{"formula": "ZnO", "sg": "R3m, rhombohedral", "observed": "ZnO (P63mc): volume 11.90 Å³/atom (293 K, diffraction)", "xc": "PBEsol", "atomic volume [Å³/atom]": 11.8}
{"formula": "Sc3AlO", "sg": "Pm-3m, cubic", "xc": "vdW-DF3-opt2", "remark": "without LO-TO splitting", "ω_max(Γ) [cm⁻¹]": 502}
{"formula": "AgAuCuVTe4", "sg": "P222, orthorhombic", "xc": "PBEsol", "remark": "doubtful", "CBM effective mass [m_0]": 1.29}
{"formula": "Sc2HfCu", "sg": "P4/mmm, tetragonal", "case": "-0.5% uniaxial strain along [001]", "xc": "r²SCAN", "min. optical phonon freq. at Γ (imag. as negative) [cm⁻¹]": 103.0}
{"formula": "ScIr2RhB2", "sg": "Cmmm, orthorhombic", "xc": "HSE06", "theoretical band-gap energy [eV]": 0.00}
{"formula": "ScZrP", "sg": "P4/nmm", "xc": "PBEsol", "remark": "without LO-TO splitting", "ω_max(Γ) [cm⁻¹]": 318}
{"formula": "Sn4P7N", "sg": "R3, rhombohedral", "xc": "PET-OMAD-S (machine-learned potential)", "Γ-point frequency of the computational cell's topmost phonon branch [cm⁻¹]": 688.0, "enthalpy of mixing ΔH_mix from the Pa-3 end members SnN2 and SnP2 [meV/atom]": 55.07}
{"formula": "HfZr3C2N2", "sg": "Pmmm, orthorhombic", "xc": "optB86b-vdW", "density of electronic states g(E) within roughly 0.2 eV on either side of the Fermi level [states/eV per atom]": 0.247}
{"formula": "N", "sg": "P63/mmc, hexagonal", "case": "at 1 GPa", "observed": "N2 (Pa-3) at ambient pressure: highest zone-centre phonon 2328 cm⁻¹ (Raman)", "xc": "HSE06+D3", "remark": "without LO-TO splitting", "ω_max(Γ) [cm⁻¹]": 2562}
{"formula": "Pt5AlGa", "sg": "P4/mmm, tetragonal", "xc": "LDA", "density of electronic states g(E) within roughly 0.2 eV on either side of the Fermi level [states/eV per atom]": 0.717}
{"formula": "KAgTl2O2", "sg": "Cm, monoclinic", "case": "on the lattice of KNaTl2O2", "xc": "DD-RSH-CAM", "theoretical smallest direct gap [eV]": 2.312}
{"formula": "CaYCuS3", "sg": "C2/m", "xc": "SevenNet-l3i5 (machine-learned potential)", "min. optical phonon freq. at Γ (imag. as negative) [cm⁻¹]": -28.82}
{"formula": "F", "sg": "Fmmm", "case": "at 2 GPa", "xc": "rVV10", "min. optical phonon freq. at Γ (imag. as negative) [cm⁻¹]": -63.39}
{"formula": "Sb2S2Te", "sg": "R-3m, rhombohedral", "xc": "HSE06+D3(BJ)", "remark": "doubtful: it includes the strain energy of another functional's geometry", "ΔHf [eV/atom]": -0.16}
{"formula": "Pb4SnSTe4", "sg": "R-3m, rhombohedral", "case": "+1% biaxial strain in the (10-10) plane", "xc": "r²SCAN", "min. optical phonon freq. at Γ (imag. as negative) [cm⁻¹]": -35.95}
{"formula": "Ba2MgO3", "sg": "P-3m1, trigonal", "xc": "SG4", "atomic volume [Å³/atom]": 16.5}